First-principles data

Compound & Symmetry & System & Theory & Remark & Magnetization M [μ_B/atom] & measured \\
\hline
Co2Pd2Cu & I4mm & - & r2SCAN & - & 0.84 & - \\
Cs2NiCl5 & P4/mmm & - & rMS-RPBEl & - & 0.00 & - \\
MgCoAgIn & P-42m & - & SCAN+rVV10 & - & 0.40 & - \\
L12 FePt3 & Pm-3m & (001)-plane biaxial strain: -0.8% & r2SCAN & not the ground state & 1.24 & unstrained Fe0.25Pt0.75 (alloy, Fm-3m): saturation moment per atom 0.94 μB (4.2 K, magnetization) \\
CoRu2Sb & Fm-3m & - & rVV10 & - & 0.63 & - \\
CrCo2Ge & Fm-3m & -1.5% biaxial strain in the (110) plane & PBEsol+SOC & - & 1.00 & - \\
CrCu3 & I4/mmm & constrained to the CrAu3 lattice & HSE06 & - & 0.00 & - \\
V3Se4 & P-1 & -0.75% uniaxial strain parallel to [001] & r2SCAN & doubtful: it relaxed to a cell whose proportions differ from the given one's by over 8% & 0.57 & - \\
CoPt5Zn4 & P4/mmm & (001)-plane biaxial strain: +1% & r2SCAN+rVV10 & - & 0.25 & - \\
Sn3VSe3Te5 & P3m1 & constrained to the Mo3VSe3Te5 lattice & BEEF-vdW & - & 0.06 & - \\
CrPt2Cd & P4/mmm & +2.4% uniaxial strain parallel to [110] & PBEsol & - & 0.00 & - \\
RhCuF6 & Cm & - & HSE06 & - & 0.25 & - \\